crystal & symmetry & system & method & remark & result & experiment \\
\hline
triclinic CuCo$_{2}$(PO$_{4}$)$_{2}$ & P$\bar{1}$ & at 300 K & r2SCAN+U & - & lattice thermal conductivity (a) 11 W/(m K); lattice thermal conductivity (b) 9.8 W/(m K); lattice thermal conductivity (c) 8.3 W/(m K) & - \\
Ga4Cr2O9 & P-3c1 & at 600 K & r2SCAN+U & - & lattice thermal conductivity (a) 6.2 W/(m K); lattice thermal conductivity (b) 6.2 W/(m K); lattice thermal conductivity (c) 6.8 W/(m K) & - \\
trigonal BaCoO$_{2}$ & P3$_{1}$21 & at 300 K & r2SCAN+U & - & lattice thermal conductivity (a) 2.5 W/(m K); lattice thermal conductivity (b) 2.5 W/(m K); lattice thermal conductivity (c) 2.9 W/(m K) & - \\
orthorhombic Gd$_{2}$ZrO$_{5}$ & Cmcm & at 600 K & r2SCAN & - & lattice thermal conductivity (a) 4.8 W/(m K); lattice thermal conductivity (b) 3.3 W/(m K); lattice thermal conductivity (c) 5.2 W/(m K) & - \\
monoclinic CuMg$_{2}$O$_{3}$ & C2/m & at 300 K & r2SCAN & - & lattice thermal conductivity (a) 18 W/(m K); lattice thermal conductivity (b) 19 W/(m K); lattice thermal conductivity (c) 16 W/(m K) & - \\
tetragonal thallium monoselenide & I4/mcm & at 300 K & r2SCAN+rVV10 & - & lattice thermal conductivity 0.56 W/(m K); isotopically pure lattice thermal conductivity 0.56 W/(m K); lattice thermal conductivity in 100 nm grains 0.51 W/(m K); lattice thermal diffusivity 0.39 mm²/s; isochoric heat capacity 1.44 MJ/(m³ K); heat capacity weighted anharmonic linewidth percent of frequency 7.1 & thermal conductivity 0.62 W/(m K) (295 K, less the electrons' part, lattice part) \\
CuAu-ordered GaAlN2 & P-4m2 & at 600 K & r2SCAN & - & lattice thermal conductivity 57 W/(m K); isotopically pure lattice thermal conductivity 58 W/(m K); lattice thermal conductivity in 100 nm grains 29 W/(m K); lattice thermal diffusivity 17 mm²/s; isochoric heat capacity 3.36 MJ/(m³ K); heat capacity weighted anharmonic linewidth percent of frequency 0.81 & - \\
tetragonal Ag$_{6}$SiO$_{4}$(SeO$_{4}$) & I4$_{1}$/amd & at 300 K & r2SCAN & - & lattice thermal conductivity (a) 1.1 W/(m K); lattice thermal conductivity (b) 1.1 W/(m K); lattice thermal conductivity (c) 1.2 W/(m K) & - \\
MnSc2HfS6 & R3 & at 300 K & r2SCAN & - & lattice thermal conductivity 2.6 W/(m K); isotopically pure lattice thermal conductivity 2.6 W/(m K); lattice thermal conductivity in 100 nm grains 1.8 W/(m K); lattice thermal diffusivity 1.4 mm²/s; isochoric heat capacity 1.81 MJ/(m³ K); heat capacity weighted anharmonic linewidth percent of frequency 2.7 & - \\
orthorhombic barium metatantalate & Pbam & at 600 K & r2SCAN & - & lattice thermal conductivity 2.7 W/(m K); isotopically pure lattice thermal conductivity 2.7 W/(m K); lattice thermal conductivity in 100 nm grains 2.5 W/(m K); lattice thermal diffusivity 0.97 mm²/s; isochoric heat capacity 2.77 MJ/(m³ K); heat capacity weighted anharmonic linewidth percent of frequency 6.2 & - \\
1T-platinum disulphide & - & at 300 K & r2SCAN+rVV10 & - & lattice thermal conductivity 89 W/(m K); isotopically pure lattice thermal conductivity 91 W/(m K); lattice thermal conductivity in 100 nm grains 30 W/(m K); lattice thermal diffusivity 46 mm²/s; isochoric heat capacity 1.94 MJ/(m³ K); heat capacity weighted anharmonic linewidth percent of frequency 0.27 & PtS2 (P-3m1): thermal conductivity 85.6 W/(m K) (film, 4 nm, in the basal plane, 295 K, optothermal Raman) \\
triclinic Rb$_{2}$USi$_{4}$O$_{12}$ & P$\bar{1}$ & at 300 K & r2SCAN & - & lattice thermal conductivity (a) 0.96 W/(m K); lattice thermal conductivity (b) 0.58 W/(m K); lattice thermal conductivity (c) 0.77 W/(m K) & - \\
tetragonal AgCuCdSiSe$_{4}$ & I$\bar{4}$ & at 300 K & r2SCAN & - & lattice thermal conductivity (a) 1.2 W/(m K); lattice thermal conductivity (b) 1.2 W/(m K); lattice thermal conductivity (c) 0.99 W/(m K) & - \\
orthorhombic SrLaNiO$_{4}$ & Cmcm & at 300 K & r2SCAN+U & - & lattice thermal conductivity 3.9 W/(m K); isotopically pure lattice thermal conductivity 3.9 W/(m K); lattice thermal conductivity in 100 nm grains 3.2 W/(m K); lattice thermal diffusivity 1.4 mm²/s; isochoric heat capacity 2.71 MJ/(m³ K); heat capacity weighted anharmonic linewidth percent of frequency 3.9 & - \\
tetragonal Cu$_{2}$MnAlTe$_{4}$ & I$\bar{4}$2m & at 300 K & r2SCAN+rVV10 & metallic, and in good metals electrons carry most of the heat; the lattice part leaves out scattering by electrons, so may be too high & lattice thermal conductivity (a) 7.7 W/(m K); lattice thermal conductivity (b) 7.7 W/(m K); lattice thermal conductivity (c) 7.5 W/(m K) & - \\
monoclinic La$_{2}$MgSnO$_{6}$ & P2$_{1}$/c & at 600 K & r2SCAN & - & lattice thermal conductivity 2.5 W/(m K); isotopically pure lattice thermal conductivity 2.5 W/(m K); lattice thermal conductivity in 100 nm grains 2.0 W/(m K); lattice thermal diffusivity 0.84 mm²/s; isochoric heat capacity 3.00 MJ/(m³ K); heat capacity weighted anharmonic linewidth percent of frequency 5.6 & - \\
triclinic MgFeV(P$_{2}$O$_{7}$)$_{2}$ & P1 & at 300 K & r2SCAN+U & - & lattice thermal conductivity (a) 3.6 W/(m K); lattice thermal conductivity (b) 2.9 W/(m K); lattice thermal conductivity (c) 2.8 W/(m K) & - \\
triclinic YFeW$_{2}$O$_{8}$ & P$\bar{1}$ & at 300 K & r2SCAN+U & - & lattice thermal conductivity 2.7 W/(m K); isotopically pure lattice thermal conductivity 2.7 W/(m K); lattice thermal conductivity in 100 nm grains 2.2 W/(m K); lattice thermal diffusivity 1.0 mm²/s; isochoric heat capacity 2.61 MJ/(m³ K); heat capacity weighted anharmonic linewidth percent of frequency 2.4 & - \\
rhombohedral Mg$_{2}$P$_{2}$Se$_{6}$ & R$\bar{3}$ & at 300 K & r2SCAN+rVV10 & - & lattice thermal conductivity (a) 6.6 W/(m K); lattice thermal conductivity (b) 6.6 W/(m K); lattice thermal conductivity (c) 1.2 W/(m K) & - \\
trigonal Li$_{3}$CeSb$_{2}$ & P$\bar{3}$m1 & at 600 K & r2SCAN & - & lattice thermal conductivity (a) 2.2 W/(m K); lattice thermal conductivity (b) 2.2 W/(m K); lattice thermal conductivity (c) 1.9 W/(m K) & - \\
orthorhombic Co$_{2}$Mn$_{3}$O$_{8}$ & Pmn2$_{1}$ & at 300 K & r2SCAN+U & - & lattice thermal conductivity (a) 23 W/(m K); lattice thermal conductivity (b) 22 W/(m K); lattice thermal conductivity (c) 10 W/(m K) & - \\
Ti2VO4 & Fdd2 & at 300 K & r2SCAN+U & - & lattice thermal conductivity (a) 9.7 W/(m K); lattice thermal conductivity (b) 8.4 W/(m K); lattice thermal conductivity (c) 13 W/(m K) & - \\
rhombohedral Nb$_{2}$Ru$_{3}$Sn$_{2}$ & R3m & at 300 K & r2SCAN & - & lattice thermal conductivity (a) 10 W/(m K); lattice thermal conductivity (b) 10 W/(m K); lattice thermal conductivity (c) 9.7 W/(m K) & - \\
Na2Cu2TeO6 & C2/m & at 600 K & r2SCAN & - & lattice thermal conductivity 3.3 W/(m K); isotopically pure lattice thermal conductivity 3.3 W/(m K); lattice thermal conductivity in 100 nm grains 2.7 W/(m K); lattice thermal diffusivity 1.0 mm²/s; isochoric heat capacity 3.16 MJ/(m³ K); heat capacity weighted anharmonic linewidth percent of frequency 4.3 & - \\